Simulation summary

We ran SevenNet-l3i5 (machine-learned potential) on Li2AuI [Fm-3m] (remark: without LO-TO splitting) and found that its highest Γ-point phonon frequency is 140 1/cm.
When Cd4 La1 Y1 [No. 216] is calculated with PET-MAD-S 1.6 (machine-learned potential) (remark: without LO-TO splitting), the highest Γ-point phonon frequency is 185 1/cm.
We ran r2SCAN on Co2 V1 [No. 71] (remark: doubtful; without LO-TO splitting) and found that its highest Γ-point phonon frequency is 294 1/cm.
When Cu1 Ta1 Zn2 [No. 99] is calculated with PET-OMat-S (machine-learned potential) (remark: without LO-TO splitting), the highest Γ-point phonon frequency is 203 1/cm.
When Al1 B2 Ga1 P4 [No. 38] is calculated with LDA (remark: without LO-TO splitting), the highest Γ-point phonon frequency is 678 1/cm.
We ran r2SCAN on orthorhombic LaGaO3 [Pnma] (+0.75% biaxial strain in the (001) plane) (remark: without LO-TO splitting) and found that its highest Γ-point phonon frequency is 696 1/cm.
When Cu2 Ga2 S1 Te3 [No. 5] ([100]–[010] shear strain: +3.6%) is calculated with HSE06 (remark: without LO-TO splitting), the highest Γ-point phonon frequency is 315 1/cm.
We ran SevenNet-l3i5 (machine-learned potential) on La1 N1 Ni1 Si1 [No. 129] (remark: without LO-TO splitting) and found that its highest Γ-point phonon frequency is 634 1/cm.
We ran r2SCAN on Ba5 Bi2 O1 Se1 [No. 123] (remark: without LO-TO splitting) and found that its highest Γ-point phonon frequency is 214 1/cm.
When Ag1 Al2 Na1 S4 [No. 82] ((001)-plane biaxial strain: +2%) is calculated with PBEsol (remark: without LO-TO splitting), the highest Γ-point phonon frequency is 441 1/cm.
When Ca4 Cl1 I1 N2 [No. 166] is calculated with GAM (remark: without LO-TO splitting), the highest Γ-point phonon frequency is 454 1/cm.
When Ta₃AlC₂ MAX phase (+1.5% [0001] uniaxial strain) is calculated with PET-OMAD-S (machine-learned potential) (remark: without LO-TO splitting), the highest Γ-point phonon frequency is 653 1/cm.
We ran PBEsol on At2 H4 Li5 Rb1 [No. 21] (remark: without LO-TO splitting) and found that its highest Γ-point phonon frequency is 898 1/cm.
We ran MACE-MPA-0 (machine-learned potential) on Al1 Ni2 Zr1 [No. 194] (remark: without LO-TO splitting) and found that its highest Γ-point phonon frequency is 331 1/cm.
When Cs2 F4 Sr1 [No. 139] ((001)-plane biaxial strain: -1%) is calculated with PBEsol+D3(BJ) (remark: without LO-TO splitting), the highest Γ-point phonon frequency is 463 1/cm.
We ran PET-OMAD-S (machine-learned potential) on CdSiP2 [I-42d] (remark: without LO-TO splitting) and found that its highest Γ-point phonon frequency is 473 1/cm.
When C8 Pb1 Si7 [No. 115] is calculated with GFN1-xTB (tight binding) (remark: without LO-TO splitting), the highest Γ-point phonon frequency is 757 1/cm.
When At4 Cl3 F1 Sr4 [No. 121] is calculated with r2SCAN+D3(BJ) (remark: without LO-TO splitting), the highest Γ-point phonon frequency is 236 1/cm.
We ran PET-OMAD-S (machine-learned potential) on Mo5 Nb1 Rh2 [No. 115] (remark: without LO-TO splitting) and found that its highest Γ-point phonon frequency is 281 1/cm.
We ran r2SCAN on As3 Hg1 Mg1 P1 Sn2 [No. 1] ((001)-plane biaxial strain: +1.5%) (remark: without LO-TO splitting) and found that its highest Γ-point phonon frequency is 334 1/cm.
We ran rev-vdW-DF2 on litharge (PbO) (-1.5% [001] uniaxial strain) (remark: without LO-TO splitting) and found that its highest Γ-point phonon frequency is 394 1/cm.
When Cu1 In1 Ni2 Sb1 [No. 156] is calculated with PET-OMat-S (machine-learned potential) (remark: without LO-TO splitting), the highest Γ-point phonon frequency is 249 1/cm.
As measured, unstrained Ca1 O4 W1 (I41/a) has a highest zone-centre phonon of 911 cm⁻¹ (room-temperature Raman scattering). When Ca1 O4 W1 [No. 13] ((100)-plane biaxial strain: -1.6%) is calculated with PBEsol (remark: without LO-TO splitting), the highest Γ-point phonon frequency is 894 1/cm.
When Cl1 P1 Sr2 [No. 166] is calculated with PBEsol (remark: without LO-TO splitting), the highest Γ-point phonon frequency is 243 1/cm.